Relaxed structures from a DFT study of interstitial Au in PbZrO3 (Pbam)

They can include metastable forms and reference structures, such as a clean host or a free molecule. Learned potentials proposed many of the starting structures, and made any amorphous part.

A periodic cell (AuO96Pb32Zr32, charge -3), relaxed in r2SCAN with forces of up to 0.13 eV/Å left:
161
Lattice="0 11.8259 -8.2202 0 -11.8259 -8.2202 -11.8314 0 -8.2202" pbc="T T T"
O -8.791 -0.036 -22.5
O -11.704 0.125 -22.224
O -10.54 4.157 -20.587
O -10.456 -1.78 -20.542
Pb -10.64 1.488 -20.482
O -11.753 0.08 -18.799
O -5.773 0.149 -18.836
O -8.692 3.203 -18.689
O -11.759 -5.809 -18.626
O -8.794 -0.039 -18.571
O -11.787 5.995 -18.566
Zr -10.292 -1.458 -18.501
Zr -7.485 1.515 -18.476
Zr -10.383 4.473 -18.512
O -9.071 -3.084 -18.254
O -6.149 -2.727 -18.289
O -11.662 2.875 -18.223
O -5.913 2.986 -18.185
O -11.746 -8.861 -18.075
Pb -10.553 -10.388 -16.448
Pb -7.593 -7.392 -16.443
O -9.94 -6.955 -16.444
O -7.731 -4.736 -16.444
Pb -10.113 -4.404 -16.444
Pb -7.221 -1.577 -16.442
O -4.576 -1.274 -16.444
O -10.645 -1.209 -16.444
O -0.905 0.78 -16.443
Pb -5.245 1.052 -16.444
Pb -10.589 1.554 -16.443
O -8.085 1.956 -16.443
Au -3.035 2.467 -16.444
Pb -7.524 4.213 -16.445
O -10.022 4.629 -16.444
O -7.651 7.211 -16.444
Pb -10.036 7.461 -16.443
O -11.744 -8.863 -14.814
O -11.657 2.874 -14.664
O -5.91 2.984 -14.704
O -8.72 -8.745 -14.589
O -9.071 -3.084 -14.637
O -3.172 -3.131 -14.582
O -6.147 -2.729 -14.6
O -9.085 8.74 -14.602
O -0.237 -2.74 -14.531
Zr -7.425 -10.346 -14.373
Zr -10.312 -7.339 -14.353
Zr -4.489 -7.337 -14.354
O -5.88 -5.812 -14.433
Zr -7.352 -4.416 -14.386
Zr -10.291 -1.457 -14.387
Zr -4.338 -1.483 -14.354
Zr -7.483 1.517 -14.41
Zr -1.506 1.478 -14.413
Zr -4.439 4.428 -14.416
Zr -10.381 4.473 -14.375
Zr -7.326 7.39 -14.388
Zr -10.287 10.382 -14.377
O -11.756 -5.807 -14.261
O -8.789 -0.04 -14.316
O -11.786 5.995 -14.329
O -8.691 3.203 -14.196
O -5.906 5.968 -14.204
O -2.785 -0.127 -14.138
O -11.751 0.083 -14.096
O -8.856 -5.873 -13.979
O -2.946 -5.909 -13.987
O -5.771 0.147 -14.047
O -2.954 5.923 -14.017
O -8.884 5.983 -14.001
O -2.901 3.069 -13.872
Pb -7.441 4.394 -12.483
O -4.772 -7.568 -12.355
Pb -1.169 -1.483 -12.38
Pb -10.641 1.487 -12.406
Pb -4.694 1.516 -12.368
Pb -4.112 7.329 -12.393
Pb -10.041 7.366 -12.357
Pb -7.05 10.294 -12.379
Pb -4.699 -10.313 -12.301
O -7.174 -9.971 -12.335
Pb -1.618 -7.486 -12.327
Pb -10.043 -4.462 -12.313
Pb -4.111 -4.495 -12.271
O -7.522 -4.008 -12.343
O -1.615 -4.048 -12.333
O -10.459 -1.777 -12.347
O -4.618 -1.811 -12.33
Pb -7.047 -1.525 -12.287
O -1.131 1.846 -12.335
O -7.17 1.857 -12.332
O -10.548 4.159 -12.301
O -4.779 4.254 -12.312
Pb -1.616 4.339 -12.335
O -7.523 7.818 -12.325
O -4.621 10.016 -12.337
Pb -7.446 -7.431 -12.179
O -2.9 -8.756 -10.793
O -8.885 -5.843 -10.668
O -11.703 0.128 -10.66
O -2.946 5.915 -10.687
O -8.857 5.953 -10.688
O -2.955 -5.901 -10.648
O -5.836 0.084 -10.607
O -5.909 -5.859 -10.46
O -2.889 -0.027 -10.52
O -8.79 -0.037 -10.389
Zr -1.508 -10.351 -10.255
Zr -4.44 -7.397 -10.251
Zr -7.327 -4.434 -10.281
Zr -1.416 -4.437 -10.29
Zr -10.286 -1.444 -10.292
Zr -4.358 -1.437 -10.279
Zr -7.423 1.481 -10.295
Zr -1.52 1.476 -10.278
Zr -10.311 4.488 -10.315
Zr -4.488 4.486 -10.311
Zr -7.352 7.409 -10.28
Zr -1.437 7.385 -10.291
Zr -4.338 10.343 -10.313
O -2.784 3.118 -10.23
O -5.88 6.013 -10.239
O -9.084 -3.084 -10.064
O -3.182 -3.099 -10.136
O -0.222 -2.76 -10.072
O -6.16 -2.725 -10.127
O -8.72 3.081 -10.081
O -3.173 8.694 -10.088
O -0.237 9.085 -10.141
O -5.775 2.901 -9.927
Pb -1.094 -7.444 -8.224
O -4.322 -6.868 -8.223
O -1.785 -4.565 -8.223
Pb -4.158 -4.424 -8.224
Pb -1.195 -1.563 -8.223
Pb -7.144 -1.503 -8.223
O -10.605 -1.235 -8.224
O -4.697 -1.191 -8.224
O -7.098 1.133 -8.223
O -1.363 1.23 -8.224
Pb -4.748 1.585 -8.221
Pb -1.734 4.422 -8.217
O -4.06 4.771 -8.224
O -1.795 7.048 -8.224
Pb -4.21 7.405 -8.22
Pb -1.263 10.295 -8.223
O -5.77 2.896 -6.513
O -0.221 -2.759 -6.373
O -3.181 -3.098 -6.312
O -6.162 -2.724 -6.322
Zr -1.417 -4.439 -6.157
Zr -4.36 -1.437 -6.168
Zr -1.52 1.476 -6.17
O -2.78 3.122 -6.225
Zr -1.436 7.386 -6.154
O -2.892 -0.022 -5.931
O -5.836 0.085 -5.842
O -1.614 -4.046 -4.114
Pb -1.167 -1.496 -4.066
O -1.132 1.846 -4.113
O -2.787 -0.126 -2.311

A periodic cell (AuO48Pb16Zr16, charge -3), relaxed in r2SCAN:
81
Lattice="-5.9157 0 8.2202 5.9157 0 8.2202 0 11.8259 0" pbc="T T T"
O 0.102 2.928 1.867
O -0.178 8.99 1.856
Zr 1.43 4.48 2.023
Zr -1.415 7.412 2.023
O 0.011 5.949 2.236
O 0.002 0.025 2.335
O -2.089 1.572 4.096
Pb 0.925 1.786 4.119
O 1.682 4.119 4.115
Pb -1.841 4.494 4.132
Pb 1.769 7.431 4.088
O -1.669 7.808 4.11
O 1.124 9.803 4.107
Pb -1.26 10.296 4.069
O -2.977 5.93 5.706
O 2.955 5.919 5.849
O -0.041 11.804 5.908
O -0.035 5.904 5.982
Zr 4.384 1.448 6.143
Zr -1.516 1.482 6.115
Zr -4.394 10.374 6.144
Zr 1.536 10.403 6.132
Zr 1.431 4.496 6.202
Zr -1.417 7.417 6.186
O -2.987 0.05 6.393
O 0.154 2.908 6.433
O -2.762 3.127 6.446
O 3.155 3.107 6.428
O 2.795 8.758 6.419
O -0.112 8.926 6.382
O -3.102 8.761 6.483
O 2.944 0.029 6.753
O -1.115 1.241 8.21
O 4.816 1.232 8.221
Pb -4.579 1.362 8.218
Pb 1.292 1.414 8.227
Pb -1.71 4.297 8.244
Pb 4.186 4.321 8.215
O -4.171 4.812 8.208
O 1.767 4.823 8.234
O -1.772 7.017 8.206
O 4.164 7.03 8.228
Pb -4.21 7.548 8.218
Pb 1.685 7.579 8.194
Pb -1.308 10.491 8.179
Pb 4.564 10.51 8.236
O -4.806 10.592 8.221
O 1.136 10.554 8.221
O -2.936 11.807 9.677
O 0.119 2.9 10.041
O -2.801 3.071 9.994
O 3.098 3.075 9.953
O -3.171 8.72 10.033
O 2.757 8.702 9.999
O -0.138 8.916 10.041
O 3.025 11.757 10.045
Zr -1.438 7.358 10.234
Zr -1.535 1.445 10.297
Zr 4.39 1.477 10.303
Zr 1.409 4.434 10.256
Zr -4.386 10.402 10.3
Zr 1.517 10.373 10.3
O 0.039 0.024 10.538
O 0.013 5.921 10.455
O -2.944 5.894 10.591
O 2.973 5.904 10.73
Au -2.96 0.015 12.325
O -1.14 2.03 12.328
O 1.658 4.03 12.327
Pb -1.778 4.445 12.345
Pb 1.838 7.397 12.299
O -1.697 7.715 12.325
Pb -0.932 10.058 12.319
O 2.063 10.237 12.338
Pb 1.243 1.558 12.369
O 0.001 11.815 14.102
O -0.029 5.877 14.205
Zr 1.408 4.438 14.41
Zr -1.433 7.368 14.416
O 0.183 2.841 14.582
O -0.08 8.887 14.569

A periodic cell (AuO48Pb16Zr16, charge -2, atomic moments summing to 0.6 μB), relaxed in r2SCAN with forces of up to 0.11 eV/Å left:
81
Lattice="-5.9157 0 8.2202 5.9157 0 8.2202 0 11.8259 0" pbc="T T T"
O -0.028 8.879 1.699
Zr 1.405 4.447 2.006
Zr -1.384 7.368 2.007
O 0.155 2.776 2.221
O -0.051 5.86 2.152
O -0.267 11.63 2.292
O -1.853 1.646 4.074
Pb 1.487 1.706 4.084
O 1.808 4.151 4.07
O -1.62 7.652 4.063
O 1.373 10.037 4.069
Pb -1.305 10.343 4.105
Pb -1.694 4.108 4.215
Pb 1.688 7.53 4.314
O -0.143 11.742 5.783
O 0.041 2.896 5.908
O 0.08 5.991 5.927
O 3.028 5.801 6.04
Zr 4.418 1.55 6.149
Zr 1.41 4.45 6.149
O -2.876 5.844 6.138
O 2.84 0.086 6.203
Zr -1.504 1.429 6.196
Zr -1.416 7.367 6.156
O 2.79 8.758 6.203
Zr 1.466 10.404 6.172
O -3.185 0.201 6.333
O -2.801 3.083 6.333
O -3.082 8.841 6.415
O -0.132 8.971 6.37
O 2.993 3.004 6.46
Pb 4.093 4.476 8.126
Pb -4.243 7.51 8.134
Pb -4.424 1.334 8.182
O -1.154 1.268 8.194
O 4.76 1.297 8.188
Pb -1.866 4.509 8.207
O -4.382 4.58 8.177
O 1.554 4.646 8.185
O -1.617 7.124 8.193
O 4.228 7.098 8.161
Pb -1.259 10.245 8.188
O -4.765 10.78 8.175
O 1.157 10.771 8.2
Pb 1.445 1.37 8.267
Pb 4.678 10.332 8.3
Pb 1.73 7.396 8.383
O -0.03 8.864 9.639
O -2.861 3.041 9.916
O 2.933 8.95 9.94
O 2.668 0.293 10.045
O 3.163 3.158 9.97
O -3.004 8.886 9.99
O -3.204 0.208 10.121
Zr -1.507 1.542 10.245
Zr 4.42 1.481 10.204
O 0.161 2.78 10.18
Zr 1.409 4.36 10.236
O -2.908 5.811 10.25
O 2.843 6.054 10.233
Zr -1.438 7.381 10.218
Zr -4.424 10.376 10.24
Zr 1.465 10.355 10.308
O -0.005 5.878 10.438
O -0.193 11.705 10.621
Pb 1.56 1.273 12.316
O -1.807 1.775 12.296
O 1.782 4.145 12.282
Pb -1.747 4.69 12.299
Pb 1.947 6.866 12.296
O -1.927 7.232 12.284
Au 0.135 8.841 12.278
Pb -1.683 10.817 12.328
O 2.142 10.788 12.295
O -0.159 11.751 13.958
O 0.031 5.94 14.158
Zr 1.429 10.332 14.294
O 0.07 2.879 14.36
Zr 1.395 4.384 14.358
Zr -1.396 7.429 14.375
O -0.03 8.853 15.054

A periodic cell (AuO48Pb16Zr16, charge +4, atomic moments summing to 0.9 μB), relaxed in r2SCAN with forces of up to 0.23 eV/Å left:
81
Lattice="-5.9157 0 8.2202 5.9157 0 8.2202 0 11.8259 0" pbc="T T T"
O 0.165 2.831 1.786
O -0.183 9.033 1.896
Zr -1.494 1.472 2.086
Zr 1.41 4.442 2.076
Zr -1.396 7.407 2.08
O 0.034 5.946 2.245
O 0.043 11.824 2.424
Pb 1.197 1.455 4.127
O -1.288 1.825 4.126
O 1.595 4.036 4.128
Pb -1.76 4.311 4.122
Pb 1.649 7.333 4.146
O -1.659 7.708 4.127
O 1.474 10.005 4.127
Pb -1.172 10.379 4.132
O 2.967 5.869 5.732
O 0.045 0.001 5.824
O -2.947 5.899 5.858
O 0.046 5.957 6.005
O 3.02 11.783 6.025
O -2.881 11.777 6.075
Zr -1.496 1.472 6.167
Zr 1.413 4.44 6.18
Zr -1.4 7.408 6.175
Zr 1.526 10.288 6.186
Zr -4.321 10.4 6.248
Zr 4.429 1.559 6.276
Zr 4.388 7.253 6.28
O -0.192 9.041 6.348
O -2.773 3.069 6.375
O 0.166 2.829 6.467
O 3.114 3.06 6.469
O 2.763 8.666 6.458
O -3.093 8.769 6.506
Pb -1.747 4.389 8.143
Pb -4.207 7.435 8.143
O -1.173 1.055 8.22
Pb 1.27 1.53 8.158
O -4.123 4.775 8.238
O 1.789 4.782 8.238
O -1.768 6.983 8.206
Pb -1.27 10.4 8.172
O -4.762 10.635 8.235
O 1.149 10.63 8.239
O 4.744 1.056 8.253
Pb -4.647 1.532 8.315
Pb 4.168 4.391 8.335
O 4.142 6.989 8.267
Pb 1.706 7.432 8.333
Pb 4.654 10.401 8.318
O 0.197 2.764 10.033
O -2.8 3.061 10.012
O -3.138 8.677 9.999
O 2.824 8.77 9.972
O 3.141 3.07 10.097
Zr -1.489 1.557 10.198
Zr -1.531 7.251 10.196
Zr 1.596 10.399 10.226
Zr 1.397 4.404 10.27
O -0.101 8.884 10.314
Zr -4.386 10.285 10.29
O -0.044 5.845 10.43
O -2.89 11.775 10.449
O 3.034 11.78 10.39
O 2.966 5.898 10.614
O -2.954 5.872 10.742
O 0.012 11.793 10.701
Pb 1.174 1.381 12.346
O -1.413 1.643 12.346
O 1.632 4.182 12.347
Pb -1.796 4.456 12.343
Pb 1.973 6.971 12.345
O -1.634 7.644 12.347
Au -0.069 8.867 12.347
O 1.561 10.046 12.347
Pb -1.679 11.105 12.348
O 0.015 11.797 13.993
O -0.04 5.849 14.27
Zr 1.401 4.406 14.425
O -0.105 8.885 14.383
O 0.196 2.768 14.66

A periodic cell (AuO48Pb16Zr16, charge +5), relaxed in r2SCAN with forces of up to 0.14 eV/Å left:
81
Lattice="-5.9157 0 8.2202 5.9157 0 8.2202 0 11.8259 0" pbc="T T T"
O -0.225 9.074 1.847
O 0.197 2.793 1.938
Zr 1.452 4.479 2.017
Zr 1.409 10.275 1.959
Zr -1.419 7.379 2.075
O 0.054 5.951 2.255
O 0.042 0.092 2.575
Au 2.941 0.058 4.11
Pb 0.773 1.766 4.113
O -1.412 1.927 4.108
O 1.632 3.84 4.108
Pb -1.795 4.533 4.122
Pb 1.793 7.393 4.101
O -1.675 7.722 4.109
O 1.732 10.242 4.108
Pb -1.368 10.492 4.097
O 0.031 0.085 5.646
O 2.94 5.898 5.627
O -2.949 11.821 5.839
O -2.963 5.929 5.86
O 0.033 5.934 5.961
O 2.945 0.035 6.133
Zr -1.424 7.382 6.14
Zr -1.594 1.477 6.215
Zr 1.449 4.483 6.201
Zr -4.367 10.363 6.206
O 0.205 2.788 6.273
Zr 1.408 10.274 6.255
O -2.8 3.073 6.443
O -3.115 8.778 6.443
O -0.213 9.058 6.386
O 3.173 3.1 6.482
O 2.756 8.757 6.459
Pb 1.324 1.565 8.089
Pb -4.178 7.41 8.142
Pb 4.581 10.247 8.091
O -1.19 1.072 8.183
Pb -1.732 4.427 8.163
O -4.151 4.79 8.231
O 1.767 4.799 8.204
O -1.78 7.046 8.23
O 4.138 7.056 8.209
O -4.727 10.757 8.206
O 1.194 10.758 8.231
O 4.727 1.069 8.255
Pb 4.183 4.431 8.273
Pb 1.734 7.412 8.295
Pb -1.333 10.248 8.342
Pb -4.587 1.569 8.353
O -2.755 3.087 9.946
O 0.184 2.835 10.007
O 3.098 3.058 9.979
O -3.169 8.749 9.982
O 2.783 8.762 10.014
O -0.208 9.028 10.122
Zr 4.324 1.484 10.222
Zr -1.386 1.561 10.163
Zr 1.552 10.369 10.231
O -2.963 0.029 10.305
Zr 1.425 4.459 10.301
Zr -1.445 7.341 10.258
O -0.027 5.904 10.442
O 2.966 5.92 10.579
O 2.986 11.805 10.596
O 0.031 0.021 10.698
O -2.967 5.893 10.808
Pb 1.34 1.306 12.339
O -1.716 1.651 12.329
O 1.669 4.117 12.328
Pb -1.781 4.422 12.339
Pb 1.797 7.352 12.312
O -1.623 7.826 12.328
O 1.38 9.951 12.329
Pb -0.878 10.053 12.323
O 0.021 0.014 13.955
O -0.051 5.884 14.218
Zr 1.421 4.463 14.356
Zr -1.447 7.346 14.398
Zr -1.385 1.56 14.497
O -0.202 9.023 14.537
O 0.198 2.82 14.641

A periodic cell (AuO96Pb32Zr32, charge +5), relaxed in r2SCAN with forces of up to 0.10 eV/Å left:
161
Lattice="0 11.8259 -8.2202 0 -11.8259 -8.2202 -11.8314 0 -8.2202" pbc="T T T"
O -8.867 0.013 -22.4
O -11.78 0.04 -22.196
O -10.443 -1.848 -20.551
O -10.165 4.067 -20.551
Pb -10.438 1.283 -20.546
O -11.782 0.039 -18.904
O -5.923 -0.01 -18.888
O -8.872 0.016 -18.704
Zr -10.433 -7.37 -18.496
Zr -7.421 1.493 -18.503
Zr -10.392 4.467 -18.52
Zr -10.272 -1.457 -18.444
O -11.66 -8.999 -18.211
O -9.018 -3.062 -18.224
O -6.098 -2.826 -18.234
O -11.646 2.834 -18.237
O -5.727 2.813 -18.242
O -8.689 3.086 -18.235
Pb -7.225 -1.569 -16.552
Pb -10.559 -10.275 -16.502
O -4.756 -1.081 -16.458
O -1.177 1.075 -16.472
Pb -7.686 4.424 -16.467
Pb -7.686 -7.403 -16.415
O -10.055 -7.033 -16.435
O -7.673 -4.77 -16.436
Pb -10.07 -4.408 -16.447
O -10.655 -1.14 -16.436
O -7.095 1.105 -16.438
Pb -4.653 1.517 -16.447
Pb -10.559 1.552 -16.38
O -10.056 4.792 -16.446
O -7.674 7.055 -16.445
Pb -10.07 7.419 -16.433
O -3.173 -3.066 -14.689
O -11.66 2.828 -14.67
O -8.742 3.053 -14.683
O -2.745 3.072 -14.73
O -9.019 8.762 -14.656
O -11.648 -8.989 -14.649
O -8.688 -8.739 -14.647
O -9.079 -3.106 -14.645
O -6.148 -2.752 -14.571
O -0.214 -2.788 -14.535
Zr -4.505 -1.546 -14.494
Zr -7.522 1.462 -14.466
Zr -1.397 1.542 -14.506
O -5.714 2.759 -14.486
Zr -7.421 -10.332 -14.377
Zr -10.392 -7.359 -14.361
Zr -4.507 -7.391 -14.367
Zr -7.36 -4.454 -14.359
Zr -10.331 -1.504 -14.383
Zr -4.446 4.439 -14.436
Zr -10.432 4.455 -14.384
Zr -7.31 7.356 -14.382
Zr -10.271 10.37 -14.437
O -2.976 0.031 -14.346
O -5.901 -5.888 -14.197
O -8.83 -0.072 -14.177
O -5.87 5.903 -14.212
O -8.864 -5.914 -14.033
O -2.99 -5.872 -13.96
O -11.811 0.01 -13.987
O -8.87 5.908 -14.033
O -5.884 0.082 -13.859
O -2.955 5.83 -13.898
Pb -4.728 -10.39 -12.33
O -7.258 -9.97 -12.33
O -4.296 -7.755 -12.33
Pb -7.693 -7.396 -12.33
Pb -1.786 -7.407 -12.329
Pb -4.122 -4.514 -12.333
Pb -10.068 -4.43 -12.332
O -7.602 -4.05 -12.33
O -1.624 -4.049 -12.33
O -10.487 -1.873 -12.331
Pb -0.886 -1.794 -12.331
O -4.191 -1.584 -12.33
Pb -7.322 -1.336 -12.338
Au -2.997 0.062 -12.33
Pb -10.659 1.446 -12.329
O -1.729 1.643 -12.331
Pb -5.2 1.761 -12.329
O -7.375 1.883 -12.331
O -4.283 3.799 -12.331
O -10.207 4.101 -12.33
Pb -7.738 4.499 -12.328
Pb -1.745 4.487 -12.327
Pb -10.001 7.363 -12.333
Pb -4.157 7.406 -12.331
O -7.543 7.716 -12.331
O -4.579 9.989 -12.331
Pb -7.104 10.371 -12.331
O -5.886 0.081 -10.802
O -2.957 5.831 -10.764
O -2.993 -5.87 -10.701
O -11.814 0.009 -10.675
O -8.866 -5.914 -10.628
O -8.871 5.909 -10.628
O -5.905 -5.891 -10.463
O -8.836 -0.068 -10.482
O -5.872 5.902 -10.451
O -0.03 5.893 -10.476
O -0.037 -5.921 -10.407
Zr -1.536 -10.36 -10.303
Zr -4.507 -7.391 -10.293
Zr -7.362 -4.453 -10.302
Zr -10.332 -1.505 -10.279
O -2.978 0.034 -10.315
Zr -7.311 7.356 -10.279
Zr -1.435 7.379 -10.296
Zr -4.384 10.352 -10.3
Zr -1.454 -4.469 -10.241
Zr -4.506 -1.546 -10.167
Zr -7.523 1.46 -10.196
Zr -1.398 1.541 -10.154
O -5.713 2.758 -10.177
Zr -4.447 4.439 -10.225
O -6.146 -2.757 -10.083
O -0.213 -2.789 -10.124
O -2.76 -8.715 -10.044
O -9.079 -3.106 -10.015
O -3.173 -3.064 -9.97
O -8.74 3.055 -9.979
O -3.186 8.687 -10.044
O -0.217 9.003 -10.035
O -2.743 3.075 -9.934
Pb -1.696 -7.436 -8.269
O -4.153 -7.051 -8.227
O -1.81 -4.795 -8.204
Pb -4.208 -4.412 -8.194
Pb -1.256 -1.537 -8.222
O -10.656 -1.142 -8.225
O -4.757 -1.078 -8.204
O -7.093 1.109 -8.223
O -1.177 1.077 -8.188
Pb -4.655 1.514 -8.213
Pb -1.696 4.39 -8.171
O -4.153 4.774 -8.214
O -1.81 7.031 -8.237
Pb -4.208 7.413 -8.246
Pb -1.253 10.29 -8.219
Pb -7.225 -1.569 -8.108
O -3.184 -3.138 -6.398
O -6.098 -2.825 -6.428
O -0.216 -2.823 -6.407
O -5.725 2.813 -6.417
O -2.758 3.112 -6.395
Zr -1.452 7.356 -6.199
Zr -1.435 -4.448 -6.145
Zr -4.383 -1.473 -6.141
Zr -1.536 1.466 -6.138
O -0.025 -5.93 -5.965
O -2.953 -0.009 -6.019
O -0.033 5.906 -6.032
O -5.921 -0.008 -5.773
O -1.643 -4.068 -4.111
Pb -1.192 -1.462 -4.11
O -1.316 1.851 -4.11
O -2.955 -0.009 -2.2

A periodic cell (AuO48Pb16Zr16, charge -5), relaxed in r2SCAN with forces of up to 0.13 eV/Å left:
81
Lattice="-5.9157 0 8.2202 5.9157 0 8.2202 0 11.8259 0" pbc="T T T"
O 0.015 11.822 1.723
O 0.212 2.833 1.843
O -0.171 8.982 1.836
Zr -1.443 7.365 2.011
Zr -1.489 1.48 2.114
O 0.014 5.909 2.27
O -0.884 1.483 4.103
Pb 1.589 1.619 4.09
O 1.603 4.032 4.101
Pb -1.739 4.548 4.093
Pb 1.763 7.264 4.112
O -1.569 7.789 4.101
Pb -1.557 10.2 4.098
O 0.91 10.339 4.1
O -2.93 5.913 5.7
O 2.972 5.901 5.696
O 0.024 5.916 5.931
Zr -1.491 1.48 6.089
Zr 1.525 10.339 6.085
O 2.869 0.127 6.17
O -2.71 3.179 6.187
Zr 1.477 4.452 6.189
Zr -1.441 7.36 6.189
O 2.724 8.623 6.186
O -2.842 11.701 6.161
O 3.169 3.135 6.277
O -3.143 8.683 6.269
O 0.202 2.84 6.37
O -0.175 8.985 6.365
O 0.017 11.823 6.48
Pb 1.409 1.359 7.996
Pb -1.367 10.448 7.998
O -1.631 1.651 8.169
Pb 4.274 4.072 8.167
O -4.131 4.657 8.21
O 1.787 4.665 8.212
O -1.754 7.161 8.211
O 4.161 7.159 8.209
Pb -4.244 7.754 8.162
O 1.665 10.169 8.164
O 4.29 1.655 8.257
Pb -1.641 4.064 8.256
Pb 1.672 7.75 8.253
O -4.255 10.173 8.255
Pb -4.507 1.364 8.427
Pb 4.551 10.455 8.419
O 0.016 11.822 9.399
O 0.097 2.939 9.996
O -0.063 8.881 9.988
O 2.778 8.686 10.148
O -2.74 3.14 10.154
O 3.22 3.194 10.233
Zr -4.441 4.46 10.232
Zr 1.447 4.472 10.242
Zr -1.416 7.353 10.243
O -3.176 8.637 10.232
O -3.051 0.131 10.257
Zr -1.333 1.415 10.269
Zr -4.388 10.337 10.336
Zr 1.369 10.401 10.265
O 3.071 11.703 10.26
O 0.013 5.909 10.359
O -2.949 5.906 10.725
O 2.981 5.918 10.723
Pb 1.946 1.698 12.31
O -1.85 1.865 12.323
O 1.501 4.057 12.319
Pb -1.735 4.291 12.313
Pb 1.77 7.529 12.326
O -1.46 7.774 12.322
O 1.877 9.953 12.319
Pb -1.913 10.129 12.331
Au 0.015 11.818 12.32
O 0.022 5.918 14.282
Zr -1.336 1.42 14.374
Zr 1.447 4.469 14.399
Zr -1.415 7.351 14.398
Zr 1.368 10.406 14.372
O 0.092 2.943 14.638
O -0.069 8.886 14.659
O 0.017 0 15.239

A periodic cell (AuO96Pb32Zr32, charge -5), relaxed in r2SCAN:
161
Lattice="0 11.8259 -8.2202 0 -11.8259 -8.2202 -11.8314 0 -8.2202" pbc="T T T"
Zr -10.418 -1.409 -22.59
Pb -9.896 1.702 -20.551
O -10.289 4.059 -20.55
O -9.867 -1.85 -20.55
O -5.811 0.093 -18.787
O -11.815 5.942 -18.661
Zr -10.378 -7.329 -18.477
Zr -10.418 -1.409 -18.51
O -8.762 -0.126 -18.488
Zr -7.414 1.479 -18.516
Zr -10.408 4.466 -18.478
O -9.111 -3.179 -18.37
O -6.153 -2.781 -18.304
O -11.734 2.934 -18.203
O -5.77 2.876 -18.176
O -8.659 3.124 -18.215
Pb -10.569 -10.364 -16.571
O -10.072 -7.075 -16.45
Pb -10.176 -4.11 -16.504
Pb -7.188 -1.42 -16.455
O -7.092 1.153 -16.454
O -10.25 10.126 -16.482
Pb -7.655 -7.467 -16.434
O -7.721 -4.685 -16.437
O -10.252 -1.7 -16.397
O -4.739 -1.15 -16.427
Pb -4.641 1.42 -16.422
Pb -7.655 4.358 -16.447
O -10.072 4.75 -16.43
O -7.721 7.14 -16.444
Pb -10.177 7.716 -16.376
Pb -10.572 1.461 -16.312
O 0 0 -15.231
O -11.733 -8.893 -14.677
O -8.657 -8.701 -14.666
O -3.172 -3.122 -14.668
O -6.06 -2.877 -14.706
O -11.83 0.002 -14.674
O -8.64 3.114 -14.656
O -5.678 2.781 -14.573
O -11.589 2.808 -14.458
O -2.721 3.18 -14.51
O -9.11 8.647 -14.51
Zr -7.414 -10.347 -14.364
Zr -10.408 -7.359 -14.403
Zr -4.494 -7.409 -14.396
Zr -7.337 -4.416 -14.396
Zr -4.417 -1.479 -14.364
Zr -10.281 -1.44 -14.369
O -8.932 0.078 -14.358
O -3.075 0.133 -14.39
Zr -1.411 1.41 -14.371
Zr -7.395 1.476 -14.361
Zr -4.467 4.449 -14.41
Zr -10.378 4.498 -14.403
Zr -7.364 7.378 -14.411
O -8.76 11.698 -14.392
O -9.045 -3.107 -14.304
O -11.816 -5.885 -14.22
O -5.916 -5.914 -14.24
O -5.916 5.913 -14.248
O -6.025 -0.095 -14.096
O -8.829 5.876 -13.976
O -3.002 5.951 -13.976
O -8.855 -5.93 -13.941
O -2.978 -5.893 -13.942
Pb -4.705 -10.37 -12.331
O -6.931 -9.957 -12.33
O -4.503 -7.655 -12.33
Pb -1.816 -7.391 -12.331
Pb -7.571 -7.232 -12.331
Pb -4.264 -4.597 -12.328
Pb -10.018 -4.438 -12.329
O -7.321 -4.168 -12.33
O -1.539 -4.056 -12.33
O -4.902 -1.867 -12.33
Pb -1.937 -1.701 -12.329
O -10.688 -1.512 -12.33
Pb -7.129 -1.457 -12.329
Au -0.002 -0.001 -12.331
Pb -4.377 1.599 -12.337
Pb -10.578 1.698 -12.333
O -7.431 1.785 -12.33
O -1.964 1.851 -12.331
O -10.118 4.023 -12.33
O -4.305 4.042 -12.33
Pb -1.792 4.272 -12.331
Pb -7.684 4.459 -12.332
Pb -4.148 7.367 -12.328
Pb -10.038 7.556 -12.33
O -7.525 7.784 -12.33
O -4.407 10.04 -12.33
Pb -7.447 10.227 -12.329
O -8.854 -5.93 -10.719
O -2.977 -5.894 -10.717
O -8.828 5.875 -10.683
O -3.001 5.95 -10.683
O -6.025 -0.094 -10.566
O -2.785 -8.717 -10.354
O -5.914 -5.912 -10.42
O -0.014 -5.939 -10.437
O -9.045 -3.106 -10.357
O -5.915 5.914 -10.412
Zr -1.55 -10.386 -10.291
Zr -4.494 -7.41 -10.264
Zr -1.424 -4.466 -10.258
Zr -7.337 -4.416 -10.264
Zr -4.417 -1.477 -10.296
Zr -10.282 -1.439 -10.291
O -8.933 0.079 -10.3
O -3.074 0.131 -10.267
Zr -1.413 1.41 -10.29
Zr -7.394 1.477 -10.299
Zr -1.453 7.328 -10.257
Zr -4.437 10.35 -10.299
O -11.591 2.808 -10.2
Zr -4.467 4.448 -10.25
Zr -7.364 7.377 -10.25
O -0.241 9.02 -10.199
O -5.682 2.784 -10.082
O -2.722 3.179 -10.149
O -3.174 -3.123 -9.992
O -6.063 -2.875 -9.956
O -0.1 -2.932 -9.978
O -8.642 3.112 -10.001
O -3.191 8.713 -10.005
O 0 0 -9.43
O -1.581 -10.125 -8.262
Pb -1.655 4.11 -8.283
Pb -1.26 10.362 -8.345
Pb -1.656 -7.716 -8.157
O -4.11 -7.14 -8.223
O -1.759 -4.75 -8.209
Pb -4.176 -4.359 -8.227
Pb -7.189 -1.419 -8.206
O -4.74 -1.15 -8.234
O -7.091 1.15 -8.205
Pb -4.641 1.421 -8.238
O -1.578 1.702 -8.178
O -4.109 4.688 -8.216
O -1.759 7.076 -8.23
Pb -4.177 7.467 -8.213
Pb -1.259 -1.465 -8.096
O -5.768 2.875 -6.483
O -0.099 8.893 -6.462
O -3.19 -3.112 -6.437
O -6.152 -2.781 -6.356
Zr -1.453 -4.497 -6.182
O -0.241 -2.806 -6.239
Zr -1.424 7.36 -6.182
Zr -4.436 -1.476 -6.141
O -2.901 -0.077 -6.136
Zr -1.55 1.439 -6.149
O -2.785 3.108 -6.085
O -0.014 5.887 -6.002
O -5.809 0.093 -5.871
O -1.713 -4.023 -4.11
Pb -1.253 -1.698 -4.109
O -1.145 1.515 -4.11
O -2.903 -0.075 -2.084
O -0.002 0 -1.765
